Within BEEF-vdW, with its ensemble's spread, ScAg2 (space group I4/mmm) is found to have an energy of formation of -0.27 eV/atom.

In the lab, CuInS2 (I-42d) shows a formation enthalpy of -222 kJ/mol (give or take 0.034, from 902 to 1,110 K, by Knudsen-cell mass spectrometry). Within DFT (PBEsol), chalcopyrite copper indium sulfide is found to have an energy of formation of -0.51 eV/atom.

Within revTPSS, Cs2Hg6S7 (space group P42nm) is found to have an energy of formation of -0.42 eV/atom.

When SrB6 (Pm-3m) is measured, the formation enthalpy is -50.4 kcal/mol, or -0.312 eV/atom (298 K). strontium hexaboride (SrB6) (space group Pm-3m) was studied in r2SCANh, where its energy of formation equals -0.53 eV/atom.